Simulation summary

[r²SCAN] cubic Cs2H6LuRb [Fm-3m]: mean atomic volume = 22.7 Å³/atom
[r2SCAN+rVV10] trigonal Hg3Se16W8 [P-3m1]: mean atomic volume = 22.4 Å³/atom
[r²SCAN] orthorhombic Co4GaNi5 [Cmmm]: mean atomic volume = 10.9 Å³/atom
[r²SCAN] rhombohedral Co7Sn4Zr4 [R3m]: mean atomic volume = 16.1 Å³/atom
[r²SCAN] MgCdSe2 [P-4m2]: mean atomic volume = 27.4 Å³/atom
[HSE06] Zr2SnO5 [Iba2]: mean atomic volume = 13.5 Å³/atom
[r²SCAN] rhombohedral Li2MoO4 [R-3]: mean atomic volume = 13.4 Å³/atom; vs measured: volume 13.49 Å³/atom (150 K, diffraction)
[r²SCAN] monoclinic Lu15O56PbTi16 [Cm]: mean atomic volume = 11.6 Å³/atom
[rev-vdW-DF2] rhombohedral Cs2S3Y2 [R-3m]: mean atomic volume = 32.0 Å³/atom
[r2SCAN+D4] monoclinic GePtSe4 [P2/m]: mean atomic volume = 22.4 Å³/atom
[r²SCAN] cubic NiSiTa [F-43m]: mean atomic volume = 14.9 Å³/atom
[r2SCAN+rVV10] tetragonal Cd7Cl2S8Zn2 [P-4m2]: mean atomic volume = 24.1 Å³/atom
[r²SCAN] cubic Co7Si6Ti4 [Im-3m]: mean atomic volume = 12.1 Å³/atom
[r2SCAN+rVV10] BiAlO4 [Cmmm]: mean atomic volume = 11.1 Å³/atom
[r²SCAN] monoclinic La3O10Ti2Y [Pm]: mean atomic volume = 14.9 Å³/atom
[r2SCAN+rVV10] SbIF2 [Pmn21]: mean atomic volume = 26.6 Å³/atom
[r2SCANh] Ag16PtUTa14O48 [R-3]: mean atomic volume = 12.1 Å³/atom
[r2SCAN+rVV10] orthorhombic CdCu2S2SnTe2 [Fmm2]: mean atomic volume = 25.1 Å³/atom
[r2SCAN+rVV10] MoSe4 [P4/mcc]: mean atomic volume = 22.2 Å³/atom
[r²SCAN] hexagonal CW [P6_3/mmc], treated as non-magnetic: mean atomic volume = 10.2 Å³/atom; vs measured: CW (P-6m2): volume 10.32 Å³/atom (diffraction)
[r²SCAN] Hf3CuHgB5 [P-3m1]: mean atomic volume = 12.1 Å³/atom
[r2SCAN+rVV10] In [P-3m1], no spin: mean atomic volume = 26.2 Å³/atom; vs measured: In (I4/mmm): volume 26.02 Å³/atom (diffraction)
[HSE06] orthorhombic ordered In0.2Al0.8N [Cmc2_1]: mean atomic volume = 11.2 Å³/atom
[r²SCAN] rhombohedral Co8FeSc3 [R3m]: mean atomic volume = 13.1 Å³/atom